Simulation summary

| crystal | symmetry | case | method | remark | result | experiment |
|---|---|---|---|---|---|---|
| inverse perovskite Sc<sub>3</sub>InN | - | - | DFT-PBEsol | - | direction-averaged Drude plasma frequency 2.962 eV; orientationally averaged ρλ figure of merit 19.90 10⁻¹⁶ Ω m²; Hill-averaged Poisson ratio 0.193; longitudinal wave velocity of the polycrystalline aggregate 6.788 km s⁻¹; transverse acoustic velocity v<sub>T</sub> in polycrystalline form 4.188 km s⁻¹; elastic Debye temperature θ<sub>D</sub> 532.2 K | - |
| B2 RhAl | Pm-3m | - | LAK | - | direction-averaged Drude plasma frequency 4.822 eV; orientationally averaged ρλ figure of merit 18.16 10⁻¹⁶ Ω m² | - |
| TaNbC | #156 | - | DFT-PBE | doubtful | direction-averaged Drude plasma frequency 3.079 eV; ħω_p,ab 2.951 eV; ħω_p,c 3.319 eV; orientationally averaged ρλ figure of merit 24.78 10⁻¹⁶ Ω m²; (ρλ)_c 21.49 10⁻¹⁶ Ω m² | - |
| B2 ScCd | - | - | DFT-PBEsol | - | direction-averaged Drude plasma frequency 4.158 eV; orientationally averaged ρλ figure of merit 11.36 10⁻¹⁶ Ω m² | - |
| Al<sub>3</sub>N<sub>2</sub>P | #156 | fixed Ga<sub>3</sub>N<sub>2</sub>P cell | DFT-PBEsol | doubtful | direction-averaged Drude plasma frequency 2.111 eV; ħω_p,c 1.762 eV; (ρλ)_c 87.74 10⁻¹⁶ Ω m² | - |
| TaGa<sub>3</sub> | #139 | - | DFT-PBE | doubtful | direction-averaged Drude plasma frequency 2.699 eV; ħω_p,ab 2.705 eV | - |
| Ga2AsBi | R3m | - | DFT-PBE | doubtful | direction-averaged Drude plasma frequency 1.559 eV; ħω_p,ab 1.740 eV | - |
| 1T-PtSe2 | P-3m1 | - | PBE+D3(BJ) | doubtful | direction-averaged Drude plasma frequency 2.943 eV | plasma energy = 1.09 eV (in the basal plane, 10 K, Drude-Lorentz fit to infrared conductivity) |
| PtCu | #5 | - | DFT-PBEsol | - | direction-averaged Drude plasma frequency 4.749 eV; orientationally averaged ρλ figure of merit 9.730 10⁻¹⁶ Ω m²; relative energy vs. R-3m ordering 61.97 meV per atom | - |
| Ga<sub>3</sub>N<sub>2</sub>P | #156 | - | DFT-PBEsol | doubtful | direction-averaged Drude plasma frequency 2.061 eV; ħω_p,c 1.597 eV; (ρλ)_c 121.0 10⁻¹⁶ Ω m² | - |